Simulation summary

Compound & Symmetry & Case & experimental value & Theory & Remark & Result \\
\hline
CaYIr2Al & C2, monoclinic & - & - & PBEsol+SOC & - & computed energy gap 0.00 eV \\
Ga2Al3P4As & Imm2, orthorhombic & at 2 gigapascals & - & GFN1-xTB (tight binding) & without LO-TO splitting & top zone-centre optical mode 427 cm^-1 \\
Ga7P3As2Sb2 & R3m, rhombohedral & - & - & PBEsol & - & bulk modulus B 67 GPa \\
SrC2 & C2/c, monoclinic & in the BaC2 lattice & - & HSE06 & - & mean NN distance 1.791 Å; mean distance between the strontium site and the 8 closest atoms 3.084 Å \\
Nb2CoRh5 & I4/mmm, tetragonal & - & - & HSE06 & - & electronic DOS in a window of about ±0.4 eV centered on the Fermi energy 0.403 states/eV per atom; formation energy referenced to the Pm-3m phases of NbRh3 and NbCo3 20.16 meV per atom \\
AgAsSnS4 & Imma, orthorhombic & - & - & PBEsol & without LO-TO splitting & top zone-centre optical mode 337 cm^-1 \\
BeZnS2 & R3m, rhombohedral & under biaxial strain of -0.8% in the (0001) plane & - & MS2 & - & E_strain 1.723 meV per atom; average in-plane stress (σxx + σyy)/2 (tensile > 0) -1.674 GPa \\
Sn3O4 & P21/c & - & Sn3O4 (monoclinic, P21/c): highest zone-centre phonon 700 cm⁻¹ (film, 295 K, Raman) & LDA & without LO-TO splitting & top zone-centre optical mode 701 cm^-1 \\
Cd2Zn3SSe4 & R3m & -3% biaxial strain in the (11-20) plane & - & Stillinger-Weber (force field) & - & minimum optical phonon frequency ω_min at the Γ point (imaginary modes negative) 43.93 cm^-1 \\
Sc2Si3 & Imm2, orthorhombic & - & - & LDA & - & volume per atom 17.1 Å³ per atom \\
InCdVBr6 & P312, trigonal & - & - & HSE06 & - & volume per atom 29.4 Å³ per atom \\
YbOCl & R-3m & - & - & rVV10 & doubtful: two programs disagree under rVV10; without LO-TO splitting & top zone-centre optical mode 435 cm^-1 \\
In2GaAl3P6 & C222, orthorhombic & - & - & r2SCAN & - & computed minimum direct band gap 2.123 eV \\
Ca3Mg3N4 & C2, monoclinic & - & - & r2SCAN & - & ΔEf -0.82 eV atom⁻¹ \\
Mg5HgO6 & C2/m, monoclinic & - & - & r2SCAN & - & minimum optical phonon frequency ω_min at the Γ point (imaginary modes negative) 110.7 cm^-1 \\
Sc4N2O3 & C2/m & - & - & r2SCAN & without LO-TO splitting & top zone-centre optical mode 774 cm^-1 \\
As2O3 & R3m, rhombohedral & - & As2O3 (P21/c): volume 16.25 Å³/atom (100 K, diffraction) & SevenNet-l3i5+D3(BJ) (machine-learned potential) & - & volume per atom 18.7 Å³ per atom \\
PdGeTe & F-43m, cubic & - & - & r2SCAN & - & electronic DOS in a window of about ±0.2 eV centered on the Fermi energy 0.160 states/eV per atom; avg. Fermi velocity vF 5.374 10⁵ m/s; direction-averaged ωp 2.268 eV; product of resistivity and electron mean free path, averaged over directions 58.96 10⁻¹⁶ Ω m² \\
Ba2CaSbBr2Cl & P4/mmm, tetragonal & in the Sr2CaSbBr2Cl lattice & - & HISS & - & computed minimum direct band gap 1.303 eV \\
CdAu2Sn & Pm, monoclinic & in the MgAu2Sn lattice & - & rMS-RPBEl & - & computed energy gap 0.00 eV \\
Ga5AlN6 & Cmmm, orthorhombic & under biaxial strain of +1% in the (001) plane & - & HISS & - & computed energy gap 2.59 eV \\
MnPt5 & Cmmm, orthorhombic & under biaxial strain of +2% in the (010) plane & - & r2SCAN & - & net magnetization 0.86 μ_B/atom \\
Ru5TiSi4 & P4/mmm, tetragonal & - & - & r2SCAN & - & ρ(300 K) 11.5 μΩ cm \\
ZrTi2Ni3Si3 & P3m1, trigonal & under biaxial strain of -1.5% in the (0001) plane & - & r2SCAN & doubtful & static εr 25.0 \\